## LaCoC$_{2}$ in Cc, #9
HISS results
calculated largest gap near E$_{F}$: 0.532 eV
calculated energy of the lowest unoccupied state relative to the highest occupied state: 0.532 eV

## Na$_{3}$HgF$_{6}$ in R3, #146, substitutional In on the Hg site, on 1 of 4 sublattice sites
r2SCAN meta-GGA results
substitution energy E$_{sub}$: -6.78 eV

## LaAgCu in C2/m
HSE06 hybrid DFT results
remark: doubtful: it includes the strain energy of another functional's geometry
ΔH$_{f}$: -0.24 eV atom⁻¹

## Ga$_{4}$Al$_{2}$BP$_{7}$ in R3m, #160
DD-r²SCANH results
calculated largest gap near E$_{F}$: 1.547 eV
calculated energy of the lowest unoccupied state relative to the highest occupied state: 1.547 eV

## Au$_{2}$Zn$_{2}$Al in P2/c, #13, neutral Al-on-Zn antisite defect (12-fold site), 30-atom supercell
DFT (PBEsol) results
DOS near E$_{F}$ (about ±0.4 eV): 0.275 states/eV per atom

## V$_{2}$CoPd in P4/mmm, #123, substitutional Ag on the Pd site, on 1 of 8 sublattice sites
r²SCAN+SOC results
remark: doubtful: it includes the strain energy of another functional's geometry
substitution energy E$_{sub}$: 1.28 eV

## Hf$_{3}$Au$_{2}$CuAl$_{3}$ (10$\bar{1}$0) in P$\bar{6}$2m, #189, 11.6 Å slab
HISS results
DOS near E$_{F}$ (about ±0.2 eV): 0.441 states/eV per atom

## CSi$_{4}$ in Imm2, #44
GFN1-xTB (tight binding) results
V/N: 17.0 Å³ per atom

## MgY$_{2}$Cd$_{4}$ in C2/m, #12
r2SCAN meta-GGA results
DOS near E$_{F}$ (about ±0.4 eV): 0.610 states/eV per atom
G$_{VRH}$: 22.94 GPa
Hill-averaged Young's modulus: 61.01 GPa
Hill-averaged Poisson ratio: 0.330
polycrystalline longitudinal sound velocity: 3.760 km/s
S-wave velocity of the polycrystalline material: 1.895 km/s

## CTa$_{2}$, (11$\bar{2}$0)-oriented slab, ~8 Å thick, outermost Ta replaced by Cr
DFT-LDA results
net magnetic moment μ: 0.30 Bohr magnetons per atom

## ordered CdS$_{0.125}$Te$_{0.875}$ in Amm2, #38, neutral S-on-Te antisite defect (site 2 of 4), 32-site supercell, all Δμ = 0 relative to the elemental phases
r2SCAN meta-GGA results
energy of formation: -0.12 eV

## Ta4NbV3C8 in Pmm2, P substituting for C (site 4 of 6), 1 in 16
r²SCAN+SOC results
substitution energy E$_{sub}$: 2.02 eV

## TaMoN in P4/nmm, #129
r2SCAN meta-GGA results
DOS near E$_{F}$ (about ±0.4 eV): 0.263 states/eV per atom

## hexagonal perovskite Ba$_{5}$Ta$_{4}$O$_{15}$, substitutional Bi on the Ta site (3-fold site), on 1 of 4 sublattice sites
DFT-LDA results
calculated largest gap near E$_{F}$: 1.871 eV
calculated energy of the lowest unoccupied state relative to the highest occupied state: 1.871 eV
measured: undoped Ba5Ta4O15 (P-3m1): band gap 4.5 eV (powder, diffuse reflectance)

## Ti$_{2}$VGe$_{2}$ (100) in P4/mbm, #127, 9.8 Å slab
PBEsol+DMFT results
maximum PM-phase persistent d-shell moment: 1.932 Bohr magnetons
largest unscreened (instantaneous) d-shell local moment: 2.622 Bohr magnetons

## MgZnIn4Si2N8 in Amm2
vdW-DF3-opt2 results
remark: doubtful: it includes the strain energy of another functional's geometry
mixing energy relative to MgIn$_{2}$SiN$_{4}$ and ZnIn$_{2}$SiN$_{4}$ in the I$\bar{4}$2m structure: 0.472 meV per atom

## Al4P3As in P3m1
MS-PBEl results
m$_{e}$*: 0.34 m_0

## AgAlS2 in R-3m
r2SCAN meta-GGA results
lattice parameter along the a axis: 3.529 Å
length of lattice vector c: 21.86 Å
ρ: 4.203 g cm⁻³
average nearest-neighbor distance: 2.372 Å
separation of the closest pair of atoms: 2.360 Å
measured: AgAlS2 (chalcopyrite, I-42d): density 3.94 g/cm³

## ilmenite-type ZnTiO3 in R-3, Se substituting for Ti, 1 in 8
BEEF-vdW results
remark: doubtful: it includes the strain energy of another functional's geometry
substitution energy E$_{sub}$: 8.06 eV

## Hf$_{3}$Se$_{2}$Te$_{4}$ in P3m1, #156, neutral Hf vacancy (site 2 of 3), 36-atom supercell
HSE06+D3(BJ) results
DOS near E$_{F}$ (about ±0.4 eV): 0.205 states/eV per atom

## Nb$_{2}$MoCo in Fm$\bar{3}$m, #225, substitutional Ti on the Nb site, on 1 of 16 sublattice sites
PBEsol+DMFT results
maximum PM-phase persistent d-shell moment: 0.625 Bohr magnetons
largest unscreened (instantaneous) d-shell local moment: 1.733 Bohr magnetons

## RbHgSbSe3 in P21/c, (001) surface, 4.2 Å film
PBEsol+D3 results
E$_{vac}$ − E$_{VBM}$: 4.42 eV

## NbNi$_{9}$Si$_{2}$ in P4/mmm, #123, substitutional Pd on the Ni site (site 1 of 4), on 1 of 36 sublattice sites
r2SCAN meta-GGA results
substitution energy E$_{sub}$: 0.44 eV

## CaMg$_{2}$SbAs in P3m1, #156
evGW0@r²SCAN results
calculated electronic band gap: 1.93 eV